When Br2 Cl2 Mg1 Rb2 (space group I4/mmm, tetragonal) is calculated with HSE06 hybrid DFT, the average volume per atom is 31 Å³ per atom.
When Ti3Mo2C5 (space group C2/m) is calculated with r²SCAN+SOC, the average volume per atom is 10 Å³ per atom.
We ran r²SCAN+rVV10 on Cl2 I2 Mg1 Rb2 (space group I4/mmm, tetragonal) and found that its average volume per atom is 33 Å³ per atom.
We ran r2SCAN meta-GGA on Cl3 Fr2 K1 (space group P3̄m1, trigonal) and found that its average volume per atom is 40 Å³ per atom.
When Mg2Cu (space group Fddd) is calculated with EAM (force field) (remark: doubtful: it relaxed to a cell whose proportions differ from the given one's by over 8%), the average volume per atom is 20 Å³ per atom. Measurements on it find a volume of 18.22 Å³/atom (diffraction).
We ran DFT-LDA on Br1 K1 O3 (space group R3m, rhombohedral) and found that its average volume per atom is 15 Å³ per atom. Experiment gives it a volume of 16.95 Å³/atom (diffraction).
We ran DFT (PBEsol) on La4RuCu3 (space group Pmm2) and found that its average volume per atom is 23 Å³ per atom.
When Al1 Co3 Hf3 In2 Ir3 (space group Imm2, orthorhombic) is calculated with DFT (PBEsol), the average volume per atom is 15 Å³ per atom.
When Pb4 Se2 Sn1 Te3 (space group Imm2, orthorhombic) is calculated with MACE-MPA-0 (machine-learned potential), the average volume per atom is 33 Å³ per atom.
When Ba1 Pd1 S2 (space group Cmcm, orthorhombic) is calculated with SevenNet-0+D3(BJ) (machine-learned potential), the average volume per atom is 25 Å³ per atom.
We ran r²SCAN+SOC on As1 Mg1 Sb1 Si1 (space group I2₁2₁2₁, orthorhombic) and found that its average volume per atom is 27 Å³ per atom.
We ran r²SCAN+D3(BJ) on As7 P1 (space group P1, triclinic) and found that its average volume per atom is 23 Å³ per atom.
We ran HSE06 hybrid DFT on Bi1 S9 Sb1 Si3 (space group P6₃, hexagonal) and found that its average volume per atom is 27 Å³ per atom.
We ran r2SCAN meta-GGA on RuAl6Si2 (space group P-62m) and found that its average volume per atom is 16 Å³ per atom.
When Ge3 Rh5 (space group Pbam, orthorhombic) is calculated with r2SCAN meta-GGA, the average volume per atom is 14 Å³ per atom.
When ordered CaRu₂BSn₁.₅Si₀.₅ (space group I4mm, tetragonal) is calculated with PET-OMat-S (machine-learned potential), the average volume per atom is 18 Å³ per atom.